## Ti<sub>2</sub>CoAl in F-43m
r2SCAN results
remark: doubtful; without LO-TO splitting
highest zone-center phonon frequency: 343 cm-1

## CuGaSeTe in I2<sub>1</sub>2<sub>1</sub>2<sub>1</sub>, ε<sub>biax</sub> = +0.8% in the (100) plane
PET-OMat-S+D3(BJ) (machine-learned potential) results
remark: without LO-TO splitting
highest zone-center phonon frequency: 222 cm-1

## La4N2Te3 in C2/c
PBEsol results
remark: without LO-TO splitting
highest zone-center phonon frequency: 494 cm-1

## Mg<sub>2</sub>Pd<sub>2</sub>Ga in Immm
BEEF-vdW results
remark: without LO-TO splitting
highest zone-center phonon frequency: 288 cm-1

## InGa<sub>3</sub>AsP<sub>3</sub> in R3m
PET-OMAD-S (machine-learned potential) results
remark: without LO-TO splitting
highest zone-center phonon frequency: 360 cm-1

## Ba<sub>2</sub>AuAs in R-3m
PBEsol results
remark: without LO-TO splitting
highest zone-center phonon frequency: 121 cm-1

## GaAl<sub>4</sub>BN<sub>6</sub> in Cm
r2SCAN results
remark: without LO-TO splitting
highest zone-center phonon frequency: 969 cm-1

## FeNi<sub>4</sub> in Immm, ε<sub>biax</sub> = +3% in the (100) plane
PET-OMat-S (machine-learned potential) results
remark: without LO-TO splitting
highest zone-center phonon frequency: 241 cm-1

## BeCdHg<sub>3</sub>S<sub>5</sub> in R3m
HSE06 results
remark: without LO-TO splitting
highest zone-center phonon frequency: 621 cm-1

## stannite-type Cu<sub>2</sub>HgSiTe<sub>4</sub>
PET-MAD-S 1.6+D3(BJ) (machine-learned potential) results
remark: without LO-TO splitting
highest zone-center phonon frequency: 350 cm-1

## Sr4Au4As3P in Imm2, -1.5% biaxial strain in the (001) plane, other dimensions held
r2SCAN results
remark: without LO-TO splitting
highest zone-center phonon frequency: 310 cm-1

## RbCaSbI<sub>6</sub> in P312, ε<sub>biax</sub> = +1.5% in the (0001) plane
HSE06 results
remark: without LO-TO splitting
highest zone-center phonon frequency: 178 cm-1

## Rb2InBiI6 in R-3, in the Cs2InBiI6 lattice
r2SCAN results
remark: without LO-TO splitting
highest zone-center phonon frequency: 108 cm-1

## TiCrN in P4/nmm
r2SCAN results
remark: without LO-TO splitting
highest zone-center phonon frequency: 629 cm-1

## NbCu in P4/mmm
AM05 results
remark: without LO-TO splitting
highest zone-center phonon frequency: 240 cm-1

## wurtzite cadmium(II) telluride, +1% axial strain in the [0001] direction
PBEsol results
remark: without LO-TO splitting
highest zone-center phonon frequency: 143 cm-1
experimental value: unstrained CdTe (F-43m): highest zone-centre phonon = 141 cm⁻¹ (Raman scattering)